Calculated properties

Al2VO5 (Cmcm), bands: r2scan, kelvin: 600
functional: r2SCAN+DMFT on the frontier bands at 600 K
instantaneous local moment along one axis by DMFT on the frontier bands: 1 μB

C54 TiSi₂
functional: r2SCAN meta-GGA
volume: 14.0 Å³ per atom
lab value: volume 14.14 Å³/atom (diffraction)

SmTmO3 (Pnma)
functional: G0W0@r2SCAN
remark: 4f levels left out
theoretical band gap by G0W0: 7.07 eV

intermetallic Ta₂ZnGa₅ (P4̄m2), (001)-oriented surface
functional: r2SCAN meta-GGA
surface energy: 1.53 J/m²